DFT results

Li6PAs (P-6m2), +4.5% biaxial strain in the (10-10) plane by HSE06@PBE => calculated minimum direct energy gap 2.124 eV
Sr2TiCrO6 (P4/mmm), biaxially strained by -2.25% in the (001) plane by PET-OMat-S (machine-learned potential) => atomic volume 12 Å³ per atom
NbTi3Si4 (Pmmm), biaxially strained by -2.4% in the (001) plane by DFT (PBE) => density of states N(E) averaged over approximately EF ± 0.2 eV 0.506 states/eV per atom
Sb2S3, sheet, +0.75% biaxial strain in its plane by HSE06@PBE => calculated minimum direct energy gap 1.874 eV
In3NP2 (Pm), -2.4% biaxial strain in the (001) plane, other dimensions held by r2SCAN meta-GGA => mean nearest-neighbor separation 2.297 Å, shortest In–X distance (X in the first shell) 2.162 Å
Mg3SbBi (P3m1), -0.8% biaxial strain in the (0001) plane by r2SCAN meta-GGA (remark: without LO-TO splitting) => maximum zone-center phonon frequency (no LO-TO splitting) 249 1/cm
ZrSi (F-43m) by DFT (PBEsol) => atomic volume 27 Å³ per atom [measured: ZrSi (Cmcm): volume = 17.49 Å³/atom (diffraction)]
GaAlB2N4 (Cm), -3% (100) biaxial strain, out-of-plane dimension fixed by MACE-MPA-0 (machine-learned potential) => E_strain 27.70 meV per atom, average in-plane normal stress (+ tensile, − compressive) -18.73 GPa
PbMgS2 (R-3m) by DFT (PBEsol) => average electron effective mass 0.29 m0
MgSeO4 (Cmcm), biaxially strained by +1.5% in the (001) plane by PET-MAD-S 1.6 (machine-learned potential) => atomic volume 12 Å³ per atom
TiPtSi (F-43m) by GW (G₀W₀@PBEsol) => calculated minimum direct energy gap 2.285 eV
BaSrHfNbO6 (F-43m) by DFT (PBE) => D_calc 6.957 g/cc, mean nearest-neighbor separation 2.222 Å, unit cell dimension a 8.270 Å, average Nb-site bond length (6 nearest neighbors) 2.040 Å
Ta6AgAl (Pm-3), +0.75% biaxial strain in the (001) plane by DFT-LDA => atomic volume 17 Å³ per atom
In3Ga3S2Se4 (Cm), [100] axis strained uniaxially by -3% by r2SCAN+D3(BJ) => calculated minimum direct energy gap 0.950 eV
ε-FeSi-type NiSi by CHGNet 0.3.0 (machine-learned potential) => atomic volume 11 Å³ per atom [measured: NiSi (Pnma): volume = 12.10 Å³/atom (diffraction)]
KGd2CuSe4 (Cmcm) by PBE+U => maximum site-projected spin moment 6.870 μB
LaAuAl (P6_3/mmc) by DFT (PBE) (remark: without LO-TO splitting) => maximum zone-center phonon frequency (no LO-TO splitting) 254 1/cm
RhRuAl2 (P4/mmm) by DFT (PBE) => calculated Eg 0.0 eV
AgTiS2 (R3m) by r2SCAN meta-GGA => atomic volume 18 Å³ per atom
MoSeTe, nanosheet, uniaxially strained in-plane by -1.2%, normal to a shortest lattice vector by DFT (PBE) => E_strain 1.447 meV per atom, σ2D (uniaxial, tensile positive) -1.081 N/m
DyCrTeO6 (P-31c) by PBE+U => atomic volume 13 Å³ per atom
Bi2RuFeO6 (R3) by SevenNet-0 (machine-learned potential) (remark: without LO-TO splitting) => maximum zone-center phonon frequency (no LO-TO splitting) 508 1/cm
Au (Im-3m) by r2SCAN meta-GGA => atomic volume 18 Å³ per atom [measured: Au (Fm-3m): volume = 16.96 Å³/atom (diffraction)]
ZrO2 (P42/nmc) by MACE-MPA-0 (machine-learned potential) => c11 310.0 GPa, c12 219.0 GPa, c13 64.01 GPa, c33 276.1 GPa, c44 -3.78 GPa